First-principles data

When a K2PtH4(100) slab in I4/mmm, #139 (14.2 Å slab) is calculated with PBE, the ionization potential is 4.69 eV.
When a (001) surface slab of MgS (ca. 10 Å thick, outermost magnesium exchanged for cadmium) is calculated with PBE, the ionization potential is 4.80 eV.
We ran r2SCAN on a freestanding sheet of PbSnS2 (remark: doubtful) and found that its ionization potential is 4.11 eV.
We ran PBEsol on a (11-20) surface slab of CdS (ca. 8 Å thick, outermost sulfur exchanged for tellurium) and found that its ionization potential is 5.66 eV.
When a sheet of WMoS3Se in Pm (1 layer) is calculated with LAK (remark: doubtful), the ionization potential is 6.06 eV.
We ran AM05 on a sheet of TiSn2S6 in C2/m (1 layer) and found that its ionization potential is 6.28 eV.
We ran WC on a SnSi5(010) slab in Imm2, #44 (17.8 Å thick hydrogen-passivated film) and found that its ionization potential is 4.17 eV.
When a sheet of Hf3TiSSe7 in Cm (2 layers) is calculated with PBE+D3(BJ), the ionization potential is 5.53 eV.
When a freestanding sheet of Sc2F3Br3 in R3, #146 (1-layer slab) is calculated with LDA (remark: doubtful), the ionization potential is 6.65 eV.
When a BaCaZr2O6(100) slab in Imm2, #44 (5.9 Å slab) is calculated with PBE (remark: doubtful: the cells may differ in a second way, such as a distortion that only some of them made, so their differences needn't come from the stated change), the ionization potential is 4.90 eV.
When a freestanding sheet of BiSbSeTe2 in P2/m, #10 (1-layer slab) is calculated with r2SCAN+D3(BJ), the ionization potential is 5.29 eV.
When the (11-20) surface of Y2ScInN4 in R-3m (5.0 Å film) is calculated with HSEsol, the ionization potential is 3.65 eV.
We ran PBE0@PBE on a (110) surface slab of BaTe (ca. 10 Å thick, outermost barium exchanged for cadmium) and found that its ionization potential is 6.58 eV.
We ran r2SCAN+rVV10 on a freestanding sheet of HfPtS4 and found that its ionization potential is 6.36 eV.
We ran LDA on a freestanding sheet of tetradymite-type Bi2Se2Te (N = 3 layers) and found that its ionization potential is 5.60 eV.
When a HfWO4(100) slab in P-1, #2 (10.0 Å slab) is calculated with r2SCAN, the ionization potential is 3.51 eV.
When a freestanding sheet of 2H-WTe2 in P6_3/mmc, #194 (1-layer slab) is calculated with PBE0@PBE, the ionization potential is 5.23 eV.
We ran PBE on an AlB2P2Sb(11-20) slab in P3m1, #156 (5.4 Å slab) and found that its ionization potential is 4.66 eV.
We ran r2SCAN on a Zn3SeTe2(11-20) slab in P3m1, #156 (4.3 Å slab) and found that its ionization potential is 5.76 eV.
We ran HSE06 on a Sc2GaAlN4(110) slab in P4/mmm, #123 (10.8 Å slab) and found that its ionization potential is 4.39 eV.
We ran PBE on an In2AlSb2As(11-20) slab in P3m1, #156 (8.9 Å slab) and found that its ionization potential is 4.62 eV.
We ran PBE on the (010) surface of Mg2ZnO3 in C2/m (4.5 Å film) and found that its ionization potential is 4.92 eV.
Experiment gives MoS2 (2H monolayer, P63/mmc) an ionisation energy of 6.02 eV (monolayer, UPS). When a freestanding sheet of 3R-MoS2 in R3m, #160 (1-layer slab) is calculated with r2SCAN, the ionization potential is 6.10 eV.
We ran revPBE on an ordered PbS0.75Se0.25(10-10) slab in R-3m, #166 (6.2 Å slab) and found that its ionization potential is 4.40 eV.
We ran PBE on the (100) surface of Sr2HfSnO6 in I4/m (5.8 Å film) and found that its ionization potential is 5.36 eV.
When a freestanding sheet of SnPtS2Se2 in C2/m, #12 (N = 2 layers) is calculated with PBE+D3(BJ), the ionization potential is 5.34 eV.
We ran WC on the (111) surface of cubic Ag2O in Pn-3m (8.2 Å film) and found that its ionization potential is 5.11 eV.
We ran r2SCAN+D3(BJ) on an ordered Zr0.5Ti0.5O2(100) slab in I-4m2, #119 (7.8 Å slab) and found that its ionization potential is 7.03 eV.
We ran LDA on a Li3AlGa2S3Se3(010) slab in Cm, #8 (5.5 Å slab) and found that its ionization potential is 5.25 eV.
We ran PBE+D3(BJ) on a freestanding sheet of SnPtS4 in P2/m, #10 (N = 3 layers) and found that its ionization potential is 5.96 eV.
As measured, BaO (Fm-3m) has an ionisation energy of 5 eV (photoemission threshold). When the (001) surface of rock-salt BaO in Fm-3m (16.8 Å film) is calculated with PBEsol, the ionization potential is 3.16 eV.
When an ordered Sc0.5In0.5N(10-10) slab in R-3m, #166 (3.8 Å slab) is calculated with LDA, the ionization potential is 4.54 eV.